formula & space group & case & theory & remark & result & experiment \\
\hline
tetragonal TaNi$_2$ & I4/mmm & (110) slab, 11.2 Å film & PBE & - & work function 4.71 eV & - \\
orthorhombic WNbO$_4$ & Cmmm & (010) slab, 7.0 Å film & PBE & doubtful: it includes the strain energy of another functional's geometry & surface energy 0.90 J/m2 & - \\
alpha-GeSe & Pnma & sheet, 1 layer & rev-vdW-DF2 & - & electron affinity 3.54 eV & GeSe (Pnma): electron affinity = 4.27 eV (ionisation energy less the band gap) \\
tetragonal BPS$_4$ & I$\bar{4}$ & Ge on the B site (Ge$_\text{B}$), 1 in 5 & PBEsol & - & net spin moment of the cell 1 μB; largest spin moment on one atom 0.156 μB & - \\
AgP2BiSe6 & R-3 & sheet, 1 layer & HSE06@PBE & doubtful & electron affinity 3.72 eV & - \\
collapsed tetragonal CaFe$_2$As$_2$ & I4/mmm & neutral vacant Ca site (Va$_\text{Ca}$), 25-atom cell, from the pure elements & MACE-MPA-0 (machine-learned potential) & - & formation energy 2.67 eV & - \\
monoclinic CuAl$_3$ & C2/m & - & r2SCAN & - & density of states within about 0.4 eV of the Fermi level 0.329 states/eV per atom & - \\
monoclinic Mg$_4$ZnCd$_2$O$_7$ & Cm & - & SevenNet-l3i5 (machine-learned potential) & - & shear modulus (Hill average) 67.18 GPa; Young's modulus (Hill average) 174.5 GPa; highest zone-centre vibration of the computed cell 551.1 cm⁻¹; energy of mixing from Mg4Zn3O7 and Mg4Cd3O7 in the C2/m structure 14.29 meV/atom; Poisson's ratio (Hill average) 0.299; longitudinal speed of sound in a polycrystal 6.590 km/s & - \\
W2MoS5Se & Cm & - & HSE06@PBE & - & theoretical smallest direct gap 2.052 eV & - \\
tetragonal ZrSeF$_2$ & P4/mmm & neutral vacant Zr site (Va$_\text{Zr}$), 32-atom cell & HSE06@PBE & - & theoretical widest gap near the Fermi level 2.326 eV; theoretical gap between filled and empty levels 2.326 eV & - \\
CsCl-type LiAg & - & (110) slab, 6.7 Å film & r2SCAN+D3(BJ) & - & work function 3.54 eV & - \\
hexagonal Li$_2$Pt & P6/mmm & (11$\bar{2}$0) slab, 10.4 Å film & PBE & - & work function 3.53 eV & - \\